Simulation summary

Within r²SCAN, α-AgGaO2 (R-3m, rhombohedral) (under 5 GPa) is found to have an a-axis length of 2.956 Å, a c lattice constant of 18.52 Å, a calculated density of 7.449 g/cm3, an average distance from each atom to its closest neighbor of 2.006 Å, a minimum first-shell distance around Ga of 1.982 Å and a longest center-to-vertex distance in the Ga coordination polyhedron of 1.982 Å. Experimentally, AgGaO2 (3-layer polytype, R-3m) at ambient pressure has a = 2.991, c = 18.555 Å (powder XRD).
Within PBEsol, Be1 S1 Se1 Te1 Zn2 (Cm, monoclinic) is found to have an average electron effective mass of 0.15 m_0.
Within HSE06, C15 TiCo2 (+1.8% [001]/[110] shear strain) is found to have a lowest q = 0 optical phonon frequency ν_opt (minus sign if imaginary) of -91.58 1/cm.
Br1 Cl1 H2 Na4 O2 (Pm, monoclinic) (under uniaxial strain of -1% in the [010] direction) was studied in r²SCAN (remark: without LO-TO splitting), where its highest Γ-point phonon frequency equals 3769 1/cm.
Within r2SCAN+D3(BJ)-ATM, Rh2 Sb1 (Fm-3m, cubic) is found to have a formation energy of -0.38 eV atom⁻¹.
Within CHGNet 0.3.0+D3(BJ) (machine-learned potential), CH4 (C2/c, monoclinic) (under 6 GPa) is found to have a lowest q = 0 optical phonon frequency ν_opt (minus sign if imaginary) of 111.2 1/cm.
Heusler MnFe2Si (under uniaxial strain of +1.5% in the [001] direction) was studied in PBEsol, where its lowest q = 0 optical phonon frequency ν_opt (minus sign if imaginary) equals 249.1 1/cm.
BaCdH2O2At2 (Cm) was studied in PBEsol, where its average electron effective mass equals 0.28 m_0.
Rb2NaInI4 (P2/m) was studied in PBE0, where its calculated minimum vertical band gap equals 4.264 eV.
ordered Sn0.375Si0.125Ge0.5 (Cm, monoclinic) (uniaxially strained by +3% along [001], zero transverse strain) was studied in r2SCAN+SOC, where its D(E) averaged from about 0.2 eV below to about 0.2 eV above EF equals 0.078 states/eV per atom.
Within r²SCAN, K1 O2 Rh1 (Fd-3m, cubic) (remark: doubtful) is found to have an average electron effective mass of 2.29 m_0.
Ag1 Cl6 Ir1 K2 (P-3m1, trigonal) (under uniaxial strain of -0.5% in the [1-100] direction) was studied in LDA, where its volume equals 24.8 Å³/atom.